Calculated properties

Within optB88-vdW, Pt1 S1 Te1 (P3m1, no. 156) (external pressure of 1.5 GPa) is found to have a N(E) within ~0.2 eV of E_F of 0.261 states/eV per atom and an average band velocity magnitude at E_F of 4.671 10⁵ m/s.

Within DFT (PBE), Ca2 Fe3 Ge2 (Pmma, no. 51) is found to have an enthalpy of formation of -0.24 eV/atom.

Within HSE06@PBE, an atomically thin sheet of In1 Sb1 Se1 Te2 (isotropic in-plane strain of +6%) is found to have a theoretical bandgap of 0.70 eV.

Within r2SCAN meta-GGA, Ag4 Au1 (Ccce, no. 68) (using the AuSn4 cell parameters) (remark: doubtful: a control may not isolate what it is meant to, or may not be quite as described) is found to have a mean Ag-site bond distance (CN = 4) of 2.886 Å.

An atomically thin sheet of S2 Zr1 (using the ZrSe2 cell parameters) was studied in DFT-LDA, where its theoretical minimum direct band gap equals 1.594 eV.

Ag6 In1 Sn1 (P4/mmm, no. 123) was studied in DFT-LDA (remark: doubtful), where its N(E) within ~0.2 eV of E_F equals 0.317 states/eV per atom.

Co1 Ir1 Si2 (Pmn21, no. 31) was studied in DFT (PBE), where its enthalpy of formation equals -0.57 eV/atom.

Within DFT (PBE), Ba1 O6 Pb1 Ti2 (Fm-3m, no. 225) is found to have an average volume per atom of 12.8 Å^3/atom.

Within DFT-LDA, ordered Cd0.5Hg0.5Se (P-4m2, no. 115) (external pressure of 3 GPa) is found to have a lattice parameter along the a axis of 4.215 Å, a c of 5.932 Å, a ρ of 7.420 g/cm^3, an average nearest-neighbour interatomic distance of 2.571 Å, a minimum first-shell coordination distance d_min of Cd of 2.566 Å and a longest center-to-vertex distance in the Cd coordination polyhedron of 2.566 Å.

Br1 Cs1 Ge1 I2 (Pmmm, no. 47) ((001) biaxial strain, ε = +2%) was studied in DFT (PBE), where its directionally averaged hole effective mass (harmonic mean) equals 0.432 m_e, its strain energy per atom equals 3.554 meV atom⁻¹ and its average in-plane normal stress (+ tensile, − compressive) equals 0.686 GPa.

C1 Ge2 K2 S1 (P3m1, no. 156) was studied in DFT (PBEsol), where its theoretical bandgap equals 0.00 eV.

ordered In0.25Ga0.5Al0.25P (Cm, no. 8) was studied in r2SCAN meta-GGA, where its average volume per atom equals 21.6 Å^3/atom.

Li5 Ni1 O8 Si2 (C2, no. 5) was studied in PBE+U, where its average volume per atom equals 10.7 Å^3/atom.

Li3NbS4 (P-43m) was studied in DFT-LDA, where its average volume per atom equals 25.3 Å^3/atom.

Within SevenNet-0 (machine-learned potential), PtNiGe (Pm) (-1% uniaxial strain along [001]) is found to have a strain energy per atom of 0.169 meV atom⁻¹ and a σ (uniaxial, tension positive) of -0.357 GPa.

Within DFT-LDA, O2 Sn1 Zn1 (P4/nmm, no. 129) is found to have an average volume per atom of 16.1 Å^3/atom.

Sc5In2N7 (R-3m) was studied in PET-OMat-S (machine-learned potential) (remark: without LO-TO splitting), where its highest phonon wavenumber at q = 0 (without LO–TO splitting) equals 617 cm^-1.

Within DFT-LDA, layered LiTiS2 (P-3m1) is found to have a ρ of 3.352 g/cm^3, an average nearest-neighbour interatomic distance of 2.440 Å, a lattice parameter along the a axis of 3.349 Å, a c of 6.066 Å and a mean Ti-site bond distance (CN = 6) of 2.422 Å. As measured, it has a = 3.435, c = 6.18 Å (filled CdI2 type).

CaF2-type CoSi2 was studied in AM05, where its N(E) within ~0.2 eV of E_F equals 0.336 states/eV per atom and its average band velocity magnitude at E_F equals 7.597 10⁵ m/s.

Within HSE06@PBE, vacancy-ordered double perovskite Rb2SnBr6 ((001) plane strained biaxially by -2.25%, remaining dimensions unchanged) is found to have a theoretical minimum direct band gap of 2.126 eV.

O4 Si1 Ti1 (Pmc21, no. 26) was studied in DFT (PBEsol), where its enthalpy of formation equals -2.95 eV/atom.

Within r2SCAN meta-GGA, Li2 O6 P1 Ta1 (R-3, no. 148) is found to have a directionally averaged hole effective mass (harmonic mean) of 2.706 m_e.

Within DFT (PBE), ordered W0.5Mo0.5O3 (Cmm2, no. 35) (starting from Cmm2 polymorph 1) is found to have an average volume per atom of 14.4 Å^3/atom.

ordered Ta0.5Nb0.5S2 (P-6m2, no. 187) was studied in DFT (PBE), where its N(E) within ~0.2 eV of E_F equals 0.798 states/eV per atom.

Within DFT (PBE), ordered Hf0.5Zr0.5O2 (Cmmm, no. 65) (remark: doubtful: it includes the strain energy of another functional's geometry) is found to have an energy difference ΔE with respect to the I-4m2 phase of 25.55 meV atom⁻¹.

Within DFT-LDA, As1 Br1 Sn1 (P3m1, no. 156) is found to have an enthalpy of formation of -0.32 eV/atom.

Sn7Ge (P-43m) (+0.75% biaxial strain in the (110) plane) was studied in DFT-LDA, where its theoretical bandgap equals 0.00 eV.

As1 Ru1 (Pnma, no. 62) (-3% axial strain in the [001] direction) was studied in DFT-LDA, where its N(E) within ~0.2 eV of E_F equals 0.957 states/eV per atom.

Within r2SCAN meta-GGA, Ga2AlP3 (P3m1) is found to have a directionally averaged hole effective mass (harmonic mean) of 0.260 m_e.

B1 Be2 F2 K1 O3 (R32, no. 155) was studied in PBE+D3(BJ), where its theoretical bandgap equals 6.29 eV. When it is measured, the optical gap is 8.43 eV (UV absorption edge).

Within MACE-MPA-0 (machine-learned potential), La1 Lu1 O3 (P3m1, no. 156) is found to have an enthalpy of formation of -3.62 eV/atom.

Within SCAN, As1 O6 Pb2 V1 (Amm2, no. 38) (using the Pb2SbVO6 cell parameters) (remark: doubtful) is found to have a N(E) within ~0.2 eV of E_F of 0.215 states/eV per atom.